First-principles data

Crystal; Space group; Case; Functional; Remark; Result; experimental value
ZrPtSSe3; P3m1; -; r2SCAN+D3(BJ); -; "lattice constant a 3.712 Å; lattice constant c 11.51 Å; density 6.714 g/cm³; mean distance to the nearest neighbour 2.556 Å; shortest distance from Zr to its first shell of neighbours 2.559 Å; longest distance from Zr to its first shell of neighbours 2.689 Å"; -
Cu2CdGeS2Se2; Fmm2; -; HSE06 hybrid DFT; -; "lattice constant a 7.958 Å; lattice constant b 8.022 Å; lattice constant c 10.87 Å; density 5.111 g/cm³; mean distance to the nearest neighbour 2.342 Å; shortest distance from S to its first shell of neighbours 2.258 Å"; -
magnesium aluminium oxide spinel; -; +1.2% [111] uniaxial strain; r2SCAN meta-GGA; -; "lattice constant a 8.105 Å; density 3.550 g/cm³; mean distance to the nearest neighbour 1.924 Å; shortest distance from Al to its first shell of neighbours 1.916 Å; longest distance from Al to its first shell of neighbours 1.925 Å; mean transverse strain -0.226 %"; unstrained MgAl2O4 (spinel, Fd-3m): a = 8.08 Å (299 K, X-ray diffraction), density = 3.583 g/cm³
TiGeO4; I-4m2; ε_biax = -2% in the (001) plane; r2SCAN meta-GGA; -; "lattice constant a 3.634 Å; lattice constant c 9.859 Å; density 4.706 g/cm³; mean distance to the nearest neighbour 1.883 Å; shortest distance from Ti to its first shell of neighbours 1.899 Å; longest distance from Ti to its first shell of neighbours 2.037 Å"; -
AlB2N2P; I-4m2; -; r2SCAN meta-GGA; -; "lattice constant a 2.980 Å; lattice constant c 12.63 Å; density 3.184 g/cm³; mean distance to the nearest neighbour 1.774 Å; shortest distance from B to its first shell of neighbours 1.720 Å; longest distance from B to its first shell of neighbours 1.905 Å"; -
orthorhombic osmium diboride; Pmmn; -; r2SCAN meta-GGA; -; "lattice constant a 2.877 Å; lattice constant b 4.685 Å; lattice constant c 4.073 Å; density 12.81 g/cm³; mean distance to the nearest neighbour 1.937 Å; shortest distance from B to its first shell of neighbours 1.823 Å"; a = 2.872, b = 4.684, c = 4.096 Å (diffraction, on the paper's own axes), density = 12.83 g/cm³ (orthorhombic, theoretical density)
Pb2SnSTe2; P3m1; -0.8% biaxial strain in the (0001) plane; r2SCAN meta-GGA; -; "lattice constant a 4.412 Å; lattice constant c 11.09 Å; density 7.287 g/cm³; mean distance to the nearest neighbour 3.048 Å; shortest distance from Te to its first shell of neighbours 3.087 Å; longest distance from Te to its first shell of neighbours 3.356 Å"; -
Zr3TiSe2Te6; P2/m; ε_biax = -1% in the (001) plane; r2SCAN+D3(BJ); -; "lattice constant a 9.327 Å; lattice constant b 3.844 Å; lattice constant c 9.531 Å; density 6.052 g/cm³; mean distance to the nearest neighbour 2.754 Å; shortest distance from Se to its first shell of neighbours 2.668 Å"; -
Al2PBi; I-42d; -3% uniaxial strain along [001]; r2SCAN meta-GGA; -; "lattice constant a 5.974 Å; lattice constant c 11.32 Å; density 4.832 g/cm³; mean distance to the nearest neighbour 2.471 Å; shortest distance from Bi to its first shell of neighbours 2.716 Å; longest distance from Bi to its first shell of neighbours 2.716 Å"; -
Ga6AlAsSb6; Imm2; -; r2SCAN meta-GGA; -; "lattice constant a 4.303 Å; lattice constant b 30.05 Å; lattice constant c 6.052 Å; density 5.308 g/cm³; mean distance to the nearest neighbour 2.600 Å; mean distance from Ga to its 4 nearest neighbours 2.634 Å"; -
MgRhZn; Amm2; -; r2SCAN meta-GGA; -; "lattice constant a 4.268 Å; lattice constant b 3.095 Å; lattice constant c 13.25 Å; density 7.311 g/cm³; mean distance to the nearest neighbour 2.645 Å; shortest distance from Zn to its first shell of neighbours 2.631 Å"; -
PtSe2Br6; P-1; -; rVV10; doubtful; "lattice constant a 4.687 Å; lattice constant b 7.026 Å"; -
GaAl2N3; Immm; -; r2SCAN meta-GGA; -; "lattice constant a 2.900 Å; lattice constant b 4.102 Å; lattice constant c 8.705 Å; density 5.315 g/cm³; mean distance to the nearest neighbour 2.025 Å; shortest distance from Ga to its first shell of neighbours 2.051 Å"; -
A15 Mo3Ge; Pm-3n; -; r2SCAN meta-GGA; -; "lattice constant a 4.940 Å; density 9.928 g/cm³; mean distance to the nearest neighbour 2.543 Å; mean distance from Ge to its 12 nearest neighbours 2.762 Å"; a = 4.93 Å (cubic), density = 9.7 g/cm³ (cubic)
ordered Hf0.2Zr0.8Se2; P-3m1; -; r2SCAN+rVV10; -; "lattice constant a 3.782 Å; lattice constant c 30.93 Å; density 5.777 g/cm³; mean distance to the nearest neighbour 2.687 Å; shortest distance from Se to its first shell of neighbours 2.675 Å; longest distance from Se to its first shell of neighbours 2.690 Å"; -
rock-salt zirconium(III) nitride; -; ε_biax = -3% in the (111) plane; r2SCAN meta-GGA; -; "lattice constant a 4.536 Å; density 7.505 g/cm³; mean distance to the nearest neighbour 2.268 Å; shortest distance from N to its first shell of neighbours 2.268 Å; longest distance from N to its first shell of neighbours 2.268 Å; strain normal to the (111) plane 2.615 %"; unstrained ZrN (NaCl type, Fm-3m): a = 4.585 Å (single crystal, neutron diffraction), density = 7.349 g/cm³ (X-ray density)
Ca3AlN3; P4/mmm; +2% [001] uniaxial strain; r2SCAN meta-GGA; -; "lattice constant a 3.527 Å; lattice constant c 9.200 Å; density 2.745 g/cm³; mean distance to the nearest neighbour 2.109 Å; shortest distance from N to its first shell of neighbours 1.751 Å; longest distance from N to its first shell of neighbours 2.494 Å"; unstrained Ca3AlN3 (monoclinic, P21/c): density = 2.993 g/cm³ (single crystal, calculated from X-ray cell)
YInI4; C2/m; -; r2SCAN+rVV10; -; "lattice constant a 15.65 Å; lattice constant b 4.428 Å; lattice constant c 8.503 Å; density 4.622 g/cm³; mean distance to the nearest neighbour 3.070 Å; mean distance from In to its 6 nearest neighbours 3.407 Å"; -
RuRh2Pt; I-4m2; +1.5% uniaxial strain along [001]; r2SCAN meta-GGA; -; "lattice constant a 3.799 Å; lattice constant c 7.818 Å; density 14.78 g/cm³; mean distance to the nearest neighbour 2.686 Å; shortest distance from Rh to its first shell of neighbours 2.686 Å; longest distance from Rh to its first shell of neighbours 2.725 Å"; -
Cd4Zn2Se5Te; P3m1; at 1.5 GPa; r2SCAN meta-GGA; -; "lattice constant a 4.219 Å; lattice constant c 21.04 Å; density 5.647 g/cm³; mean distance to the nearest neighbour 2.572 Å; shortest distance from Se to its first shell of neighbours 2.445 Å; longest distance from Se to its first shell of neighbours 2.632 Å"; -
LaCoP; I41md; ε_biax = +1.6% in the (001) plane; r2SCAN meta-GGA; -; "lattice constant a 4.141 Å; lattice constant c 13.39 Å; density 6.621 g/cm³; mean distance to the nearest neighbour 2.507 Å; shortest distance from Co to its first shell of neighbours 2.285 Å; longest distance from Co to its first shell of neighbours 2.327 Å"; -
NaAgLiSb; P63mc; -; r2SCAN meta-GGA; -; "lattice constant a 4.808 Å; lattice constant c 8.791 Å; density 4.899 g/cm³; mean distance to the nearest neighbour 2.864 Å; shortest distance from Na to its first shell of neighbours 2.902 Å; longest distance from Na to its first shell of neighbours 3.686 Å"; -
BaAu2Sb2; P21/m; -; DFT (PBEsol); -; "lattice constant a 4.905 Å; lattice constant b 4.811 Å; lattice constant c 10.95 Å; density 9.960 g/cm³; mean distance to the nearest neighbour 2.875 Å; β of the conventional cell 90.97 °"; a = 4.899 Å (X-ray diffraction, on the paper's own axes)
indium orthoniobate; Pnc2; -; r2SCAN meta-GGA; -; "lattice constant a 5.200 Å; lattice constant b 4.831 Å; lattice constant c 5.807 Å; density 6.186 g/cm³; mean distance to the nearest neighbour 1.941 Å"; -